## PdNiGe2 [#31], biaxially strained by +1.5% in the (001) plane
PBEsol results
density of states within about 0.2 eV of the Fermi energy: 0.295 states/eV per atom
total energy per atom referenced to zero strain: 3.597 meV/atom
mean in-plane stress σ∥ (positive = tensile): 2.689 GPa

## CrMnB8 [C2/m]
PBE results
average volume per atom: 7.4 A^3/atom

## ZrSiC2 [#186], uniaxially strained by -0.75% along [0001]
r2SCAN results
average volume per atom: 13.3 A^3/atom

## SrMgGe [#216]
vdW-DF-cx results
average volume per atom: 28.7 A^3/atom

## Zn5SSe2Te2 [#44], -2.4% strain along the [100] axis, no transverse cell relaxation
LDA results
effective mass of electrons: 0.09 m0

## ordered Cs0.5Rb0.5Cl4 [#7], biaxially strained by +1.5% in the (100) plane
PBE results
remark: doubtful
average volume per atom: 34.4 A^3/atom

## hexagonal diamond Sn [#194]
PBE results
lowest ω_opt(Γ) (< 0 if imaginary): 28.53 1/cm

## A-type Sc2O3
PBE results
average volume per atom: 11.3 A^3/atom
lab value: Sc2O3 (Ia-3): volume 11.80 Å³/atom (diffraction)

## Gd2Ru12As7 [#147]
PBE+U results
largest on-site spin moment: 6.900 μ_B

## ordered Co2Sb0.75As0.25 [#99]
PBEsol results
average volume per atom: 13.4 A^3/atom

## HfTiO4 [P-4m2], on the lattice of HfSnO4
PBE results
mean distance to the closest neighbouring atom: 2.011 Å
mean distance between the titanium site and the 4 closest atoms: 1.987 Å

## Fe3TlSe3 [#176], nonmagnetic calculation
PBE results
average volume per atom: 20.2 A^3/atom

## AgLaTa2O7 [P4/mmm]
PBEsol results
hole effective mass mh* harmonically averaged over directions: 1.021 m0

## HfZrTi2O8 [#25], [001], [010] shear strain component = +3%
PBE results
hole effective mass mh* harmonically averaged over directions: 1.866 m0

## GaAl2B2N5 [#8], uniaxially strained by +2% along [001]
PBEsol results
average volume per atom: 8.7 A^3/atom

## Ba2ScNbO6 [Pmm2], +2.4% biaxial strain in the (010) plane, other dimensions held
PBEsol results
remark: doubtful
effective mass of electrons: 1.17 m0

## RuNi3Si2 [#164]
PW91 results
remark: doubtful: the average over energy may be far from the value at the Fermi level itself, and can even change the other way
density of states within about 0.2 eV of the Fermi energy: 0.586 states/eV per atom

## Pb2ZrTiO6 [Pmm2], +1.5% biaxial strain in the (010) plane, other dimensions held
PBEsol results
calculated VBM–CBM gap: 2.34 eV

## AgCuPtSn [#216]
PET-OMat-S (machine-learned potential) results
average volume per atom: 16.8 A^3/atom

## Ni [#225]
PBEsol results
bulk modulus K: 228 GPa
lab value: bulk modulus 186 GPa (fcc)

## Hf3WSi8 [Amm2]
r2SCAN+D3(BJ)-ATM results
density of states within about 0.4 eV of the Fermi energy: 0.372 states/eV per atom

## ordered PtGe0.25Si0.75 [#6], uniaxially strained by -0.5% along [010]
PET-MAD-S 1.6 (machine-learned potential) results
total energy per atom referenced to zero strain: 0.178 meV/atom
longitudinal stress in uniaxial tension (+) or compression (−): -0.601 GPa

## B1 LaN
PBEsol results
E_f: -1.37 eV per atom
lab value: formation enthalpy -316.9 kJ/mol (powder, 298 K, oxide melt solution calorimetry)

## W2Ta2Ge3Si5 [#6]
SevenNet-0 (machine-learned potential) results
modulus of rigidity (Hill average): 53.32 GPa
Hill Young's modulus EH: 144.7 GPa

## CdZnSeTe [R3m], +1% uniaxial strain along [1-100]
PBEsol results
unit cell dimension a: 4.328 Å
unit cell dimension c: 20.98 Å
ρ_calc: 5.667 g cm⁻³
mean distance to the closest neighbouring atom: 2.538 Å
shortest Cd–neighbor distance in the first coordination shell: 2.643 Å
longest Cd bond length in the first coordination shell: 2.804 Å

## zinc-blende ZnO, uniaxially strained by +1.5% along [111]
PBEsol results
average volume per atom: 11.9 A^3/atom
lab value: unstrained ZnO (P63mc): volume 11.90 Å³/atom (293 K, diffraction)

## LiNbO3 [#12], biaxially strained by -1% in the (001) plane
PBE results
calculated VBM–CBM gap: 3.67 eV
lab value: unstrained LiNbO3 (ferroelectric, R3c): optical gap 3.78 eV (direct, optical absorption)

## ordered Ta0.2Nb0.8N [#38], biaxially strained by -0.8% in the (001) plane
PET-MAD-S 1.6 (machine-learned potential) results
average volume per atom: 10.8 A^3/atom

## HfZrO4 [Pmmn], +1.6% biaxial strain in the (001) plane, other dimensions held
PBE results
mean distance to the closest neighbouring atom: 2.085 Å
shortest O–neighbor distance in the first coordination shell: 2.080 Å
longest O bond length in the first coordination shell: 2.090 Å

## SrBiCuS3 [#63]
PBEsol results
remark: doubtful
hole effective mass mh* harmonically averaged over directions: 1.445 m0

## NaCrSi2O6 pyroxene
r2SCAN results
net magnetization: 0.30 Bohr magnetons per atom

## Zr4Al2CN [#164]
LDA results
average volume per atom: 16.2 A^3/atom